Simulation summary

GGA-PBEsol gives intermetallic Co3Ni (Imm2) a density of 9.449 g/cm3, an average nearest-neighbor distance of 2.433 Å, a length of lattice vector a of 2.447 Å, a unit-cell parameter b of 7.932 Å, a unit cell dimension c of 4.264 Å and a mean bond length at the Ni site for 12-fold coordination of 2.447 Å.

GGA-PBE gives SnSSe (I212121) a density of 3.883 g/cm3, an average nearest-neighbor distance of 2.484 Å, a length of lattice vector a of 6.093 Å, a unit-cell parameter b of 6.345 Å, a unit cell dimension c of 10.16 Å and a mean bond length at the Sn site for 4-fold coordination of 2.505 Å.

GGA-PBEsol predicts that CsMgBr3 (P63/mmc) has a density of 4.124 g/cm3, an average nearest-neighbor distance of 2.885 Å, a length of lattice vector a of 7.552 Å, a unit cell dimension c of 6.471 Å and a mean bond length at the Mg site for 6-fold coordination of 2.662 Å.

r²SCAN predicts that ordered KSn0.5Ge0.5Sb (P3m1) (2 + 2 superlattice) has a density of 4.112 g/cm3, an average nearest-neighbor distance of 3.062 Å, a length of lattice vector a of 4.292 Å, a unit cell dimension c of 25.97 Å, a mean bond length at the Sn site for 3-fold coordination of 2.873 Å and a mean bond length at the Ge site for 3-fold coordination of 2.788 Å.

GGA-PBEsol gives intermetallic TiAlW4 (Cmme) (2 + 2 superlattice) a density of 14.46 g/cm3, an average nearest-neighbor distance of 2.693 Å, a length of lattice vector a of 3.151 Å, a unit-cell parameter b of 4.482 Å, a unit cell dimension c of 26.35 Å and a mean bond length at the Ti site for 8-fold coordination of 2.737 Å.

GGA-PBEsol gives In2GaAs2Sb (P3m1) a density of 5.558 g/cm3, an average nearest-neighbor distance of 2.584 Å, a length of lattice vector a of 4.308 Å, a unit cell dimension c of 10.62 Å and a mean bond length at the As site for 4-fold coordination of 2.593 Å.

GGA-PBE predicts that VWSi2C4 (P3m1) (2 + 2 superlattice) has a density of 6.157 g/cm3, an average nearest-neighbor distance of 1.927 Å, a length of lattice vector a of 3.110 Å, a unit cell dimension c of 21.83 Å, a mean bond length at the W site for 4-fold coordination of 2.071 Å and a mean bond length at the V site for 4-fold coordination of 1.961 Å.

GGA-PBE predicts that PdNiGe2 (Pmc21) has a density of 8.503 g/cm3, an average nearest-neighbor distance of 2.424 Å, a length of lattice vector a of 3.542 Å, a unit-cell parameter b of 6.110 Å, a unit cell dimension c of 5.603 Å and a mean bond length at the Pd site for 10-fold coordination of 2.726 Å.

GGA-PBE predicts that InAl2N3 (indium aluminum nitride) (Imm2) has a density of 4.783 g/cm3, an average nearest-neighbor distance of 1.942 Å, a length of lattice vector a of 3.239 Å, a unit-cell parameter b of 9.793 Å, a unit cell dimension c of 4.615 Å and a mean bond length at the Al site for 4-fold coordination of 1.916 Å.

GGA-PBEsol gives Al2PBr (Pmn2_1) a density of 2.560 g/cm3, an average nearest-neighbor distance of 2.367 Å, a length of lattice vector a of 3.827 Å, a unit-cell parameter b of 5.862 Å, a unit cell dimension c of 9.530 Å and a mean bond length at the Al site for 4-fold coordination of 2.490 Å.

GGA-PBE gives TaNbCN (P3m1) (4 + 4 superlattice) a density of 11.05 g/cm3, an average nearest-neighbor distance of 2.235 Å, a length of lattice vector a of 3.006 Å, a unit cell dimension c of 23.03 Å, a mean bond length at the N site for 6-fold coordination of 2.256 Å and a mean bond length at the C site for 6-fold coordination of 2.253 Å.

GGA-PBEsol predicts that InGa2AlAs2P2 (Pm) (2 + 2 superlattice) has a density of 4.502 g/cm3, an average nearest-neighbor distance of 2.416 Å, a length of lattice vector a of 6.930 Å, a unit-cell parameter b of 4.003 Å, a unit cell dimension c of 13.31 Å and an interaxial angle β in the conventional cell of 100.0 deg.

GGA-PBE predicts that Sc2TaNbO8 (Cmmm) (2 + 2 superlattice) has a density of 5.595 g/cm3, an average nearest-neighbor distance of 2.009 Å, a length of lattice vector a of 6.714 Å, a unit-cell parameter b of 6.930 Å, a unit cell dimension c of 12.55 Å and a mean bond length at the Nb site for 6-fold coordination of 2.009 Å.

LDA predicts that FeCoPdPtB4 (Pm) (1 + 1 superlattice) has a density of 10.79 g/cm3, an average nearest-neighbor distance of 1.958 Å, a length of lattice vector a of 3.892 Å, a unit-cell parameter b of 3.040 Å, a unit cell dimension c of 5.980 Å and an interaxial angle β in the conventional cell of 90.06 deg.

LDA gives TaWN (R-3m) (2 + 2 superlattice) a density of 17.08 g/cm3, an average nearest-neighbor distance of 2.145 Å, a length of lattice vector a of 2.899 Å, a unit cell dimension c of 30.34 Å, a mean bond length at the Ta site for 3-fold coordination of 2.151 Å and a mean bond length at the W site for 3-fold coordination of 2.139 Å.

r²SCAN gives TaHfVC2 (R3m) a density of 11.55 g/cm3, an average nearest-neighbor distance of 2.160 Å, a length of lattice vector a of 3.129 Å, a unit cell dimension c of 22.10 Å and a mean bond length at the Hf site for 3-fold coordination of 2.209 Å.

r2SCAN+D3(BJ) gives TiSeS (P-3m1) (4 + 4 superlattice) a density of 4.317 g/cm3, an average nearest-neighbor distance of 2.481 Å, a length of lattice vector a of 3.467 Å, a unit cell dimension c of 23.48 Å, a mean bond length at the Se site for 3-fold coordination of 2.531 Å and a mean bond length at the S site for 3-fold coordination of 2.432 Å.

GGA-PBEsol gives HfZrN (Cmmm) (1 + 1 superlattice) a density of 10.20 g/cm3, an average nearest-neighbor distance of 2.227 Å, a length of lattice vector a of 7.482 Å, a unit-cell parameter b of 7.603 Å, a unit cell dimension c of 3.249 Å and a mean bond length at the Hf site for 3-fold coordination of 2.224 Å.

GGA-PBE predicts that HfTaNb2C4 (hafnium tantalum niobium carbide) (P-6m2) (2 + 2 superlattice) has a density of 9.070 g/cm3, an average nearest-neighbor distance of 2.161 Å, a length of lattice vector a of 3.743 Å, a unit cell dimension c of 17.90 Å, a mean bond length at the Ta site for 5-fold coordination of 2.180 Å and a mean bond length at the Hf site for 5-fold coordination of 2.204 Å.

GGA-PBEsol predicts that In2MnAlO6 (indium manganese aluminum oxide) (P-3m1) (2 + 2 superlattice) has a density of 6.017 g/cm3, an average nearest-neighbor distance of 1.960 Å, a length of lattice vector a of 3.315 Å, a unit cell dimension c of 23.64 Å, a mean bond length at the Mn site for 5-fold coordination of 1.921 Å and a mean bond length at the Al site for 5-fold coordination of 1.900 Å.

GGA-PBE predicts that SiGeN2O (Cm) (1 + 1 superlattice) has a density of 3.639 g/cm3, an average nearest-neighbor distance of 1.730 Å, a length of lattice vector a of 5.688 Å, a unit-cell parameter b of 9.201 Å, a unit cell dimension c of 5.048 Å and an interaxial angle β in the conventional cell of 90.52 deg.

r²SCAN predicts that ordered Ba0.5Sr0.5O2 (P4/mmm) (1 + 1 superlattice) has a density of 5.201 g/cm3, an average nearest-neighbor distance of 1.870 Å, a length of lattice vector a of 3.693 Å, a unit cell dimension c of 6.765 Å, a mean bond length at the Ba site for 10-fold coordination of 2.700 Å and a mean bond length at the Sr site for 10-fold coordination of 2.699 Å.

GGA-PBE predicts that ordered Hf0.5Zr0.5O2 (Pmma) (2 + 2 superlattice) has a density of 6.428 g/cm3, an average nearest-neighbor distance of 2.075 Å, a length of lattice vector a of 4.018 Å, a unit-cell parameter b of 4.018 Å, a unit cell dimension c of 10.68 Å and a mean bond length at the Zr site for 6-fold coordination of 2.110 Å.

When Ta (Im-3m) is measured, the density is 16.6 g/cm³ (cubic) and a = 3.306 Å (cubic, powder). GGA-PBEsol gives bcc Ta a density of 16.98 g/cm3, an average nearest-neighbor distance of 2.843 Å, a length of lattice vector a of 3.283 Å and a mean bond length at the Ta site for 8-fold coordination of 2.843 Å.

Experimentally, BiSb (R-3m) has a density of 8.392 g/cm³ (284.15 K, specific gravity of Bi-Sb alloy). GGA-PBE gives BiSb (P21/m) (4 + 4 superlattice) a density of 7.956 g/cm3, an average nearest-neighbor distance of 2.999 Å, a length of lattice vector a of 11.10 Å, a unit-cell parameter b of 4.483 Å, a unit cell dimension c of 11.90 Å and an interaxial angle β in the conventional cell of 111.2 deg.

In the lab, HfV2 (Fd-3m) shows a density of 9.3 g/cm³ (Laves C15) and a = 7.382 Å (polycrystal, 295 K, powder X-ray diffraction). r²SCAN predicts that C15 HfV2 (Fd-3m) has a density of 9.612 g/cm3, an average nearest-neighbor distance of 2.726 Å, a length of lattice vector a of 7.291 Å and a mean bond length at the Hf site for 16-fold coordination of 3.056 Å.

GGA-PBE predicts that ordered In0.5Al0.5P0.5As0.5 (Pm) has a density of 4.127 g/cm3, an average nearest-neighbor distance of 2.464 Å, a length of lattice vector a of 7.150 Å, a unit-cell parameter b of 4.129 Å, a unit cell dimension c of 7.157 Å and an interaxial angle β in the conventional cell of 109.4 deg.

GGA-PBEsol predicts that ZnCdHg2S4 (Pm) (2 + 2 superlattice) has a density of 6.215 g/cm3, an average nearest-neighbor distance of 2.441 Å, a length of lattice vector a of 7.033 Å, a unit-cell parameter b of 4.044 Å, a unit cell dimension c of 13.29 Å and an interaxial angle β in the conventional cell of 90.20 deg.

GGA-PBE gives Mg2TlInH6 (magnesium thallium indium hydride) (P4/mmm) (2 + 2 superlattice) a density of 4.781 g/cm3, an average nearest-neighbor distance of 2.171 Å, a length of lattice vector a of 4.017 Å, a unit cell dimension c of 16.09 Å, a mean bond length at the Tl site for 12-fold coordination of 2.854 Å and a mean bond length at the In site for 12-fold coordination of 2.830 Å.

PBE+D3(BJ) predicts that TaWSe2S2 (P-6m2) (2 + 2 superlattice) has a density of 8.440 g/cm3, an average nearest-neighbor distance of 2.501 Å, a length of lattice vector a of 3.289 Å, a unit cell dimension c of 12.32 Å, a mean bond length at the S site for 3-fold coordination of 2.465 Å and a mean bond length at the Se site for 3-fold coordination of 2.536 Å.

r²SCAN gives LaYH2O4 (P-1) (2 + 2 superlattice) a density of 5.016 g/cm3, an average nearest-neighbor distance of 1.630 Å, a length of lattice vector a of 4.370 Å, a unit-cell parameter b of 6.171 Å, a unit cell dimension c of 7.594 Å and a mean bond length at the La site for 7-fold coordination of 2.478 Å.

GGA-PBEsol predicts that intermetallic TiVCo4Sn2 (P4/mmm) (1 + 1 superlattice) has a density of 8.930 g/cm3, an average nearest-neighbor distance of 2.580 Å, a length of lattice vector a of 4.213 Å, a unit cell dimension c of 5.993 Å, a mean bond length at the Ti site for 8-fold coordination of 2.594 Å and a mean bond length at the V site for 8-fold coordination of 2.575 Å.